First-principles data

Task: estimate the RPBE result for tetragonal AgCoAl (No. 107) (remark: doubtful: it includes the strain energy of another functional's geometry).
Answer: formation energy -0.03 eV per atom

Q: What does r2SCAN give for alpha-CsPbBr3?
A: The formation energy is -1.59 eV per atom.

Task: estimate the LAK result for BiAsFeAlO6 (R3) (remark: doubtful: it includes the strain energy of another functional's geometry).
Answer: formation energy -1.89 eV per atom

Q: What does LDA give for monoclinic Ga3AlN3P (No. 8) (remark: doubtful: it includes the strain energy of another functional's geometry)?
A: The formation energy is -0.69 eV per atom.

Q: What does r2SCAN give for triclinic Ca3CdC4O12 (No. 2)?
A: The formation energy is -2.21 eV per atom.

Experimentally, Cu3SbSe4 (I-42m) has a formation enthalpy of -178.6 kJ/mol (powder, 298 K, EMF).
Task: estimate the PBE result for famatinite-type Cu3SbSe4.
Answer: formation energy -0.18 eV per atom

Task: estimate the PET-OMat-S (machine-learned potential) result for rhombohedral RuPtPd4Bi6 (No. 148).
Answer: formation energy -0.16 eV per atom

Q: What does LDA give for rhombohedral ScGaO3 (No. 161)?
A: The formation energy is -2.99 eV per atom.

Q: What does PBE give for InGaAl2Sb4 (R3m) (remark: doubtful: it includes the strain energy of another functional's geometry)?
A: The formation energy is -0.15 eV per atom.

Q: What does MACE-MPA-0 (machine-learned potential) give for hexagonal DyLaRu6B4 (No. 191)?
A: The formation energy is -0.44 eV per atom.

Task: estimate the PBE result for ZrTaMo (Cmmm).
Answer: formation energy 0.08 eV per atom

Task: estimate the PBEsol result for AgGaSeS (I212121).
Answer: formation energy -0.46 eV per atom

In experiments on ZnF2 (P42/mnm), the formation enthalpy is -764.4 kJ/mol, or -2.641 eV/atom (298 K, fluorine bomb calorimetry).
Task: estimate the SevenNet-l3i5+D3(BJ) (machine-learned potential) result for ZnF2 (P6222).
Answer: formation energy -2.16 eV per atom

Q: What does PBE+D3(BJ) give for tetragonal CdTeMoO6 (No. 113)?
A: The formation energy is -1.56 eV per atom.

Q: What does PBEsol give for trigonal Co3AlFe2 (No. 164) (remark: doubtful: it includes the strain energy of another functional's geometry)?
A: The formation energy is -0.22 eV per atom.

Q: What does AM05 give for hexagonal Pd6Si2Ge (No. 174)?
A: The formation energy is -0.74 eV per atom.

Task: estimate the PBE result for cubic Sc4Al3Ru (No. 229).
Answer: formation energy -0.50 eV per atom

Q: What does MACE-MPA-0 (machine-learned potential) give for chalcopyrite AgAlSe2?
A: The formation energy is -0.63 eV per atom.

Q: What does PBE give for trigonal AlBNP (No. 156)?
A: The formation energy is -0.74 eV per atom.

Q: What does PBEsol give for K2AlInTe4 (I-42m)?
A: The formation energy is -0.71 eV per atom.

Task: estimate the PBEsol result for orthorhombic MnFe2Ni5 (No. 65).
Answer: formation energy -0.02 eV per atom

As measured, WN (P-6m2) has a formation enthalpy of -24.5 kJ/mol, or -0.127 eV/atom (δ, WC-type, 298 K).
Q: What does PBE give for δ-WN (P-6m2)?
A: The formation energy is -0.07 eV per atom.

Q: What does PBE+D3 give for triclinic SbAsP2 (No. 1) (remark: doubtful: it includes the strain energy of another functional's geometry)?
A: The formation energy is 0.12 eV per atom.

Q: What does rev-vdW-DF2 give for a sheet of Ge2NBr (Pmn21) (1 layer)?
A: The formation energy is -0.16 eV per atom.

Q: What does MACE-MPA-0+D3(BJ) (machine-learned potential) give for Sc2TaNbN4O2 (Amm2)?
A: The formation energy is -1.90 eV per atom.

Task: estimate the PBE result for calcite-type InBO3.
Answer: formation energy -2.05 eV per atom

Task: estimate the PBE+D3(BJ) result for monoclinic HfSnTe3S (No. 6).
Answer: formation energy -0.61 eV per atom

Q: What does PET-OMat-S (machine-learned potential) give for a nanosheet of monoclinic HfVSe4 (No. 12) (1 layer) (remark: doubtful: it includes the strain energy of another functional's geometry)?
A: The formation energy is -0.96 eV per atom.

Task: estimate the PBE result for monoclinic LiCa4GaAs4 (No. 8).
Answer: formation energy -1.00 eV per atom

Task: estimate the LDA result for orthorhombic Na2AgSb (No. 63).
Answer: formation energy -0.36 eV per atom

Q: What does r2SCAN give for Ta2CSe (Imm2) (remark: doubtful: it includes the strain energy of another functional's geometry)?
A: The formation energy is -0.43 eV per atom.

Q: What does MACE-MPA-0 (machine-learned potential) give for monoclinic Hf2CuAl3 (No. 8)?
A: The formation energy is -0.40 eV per atom.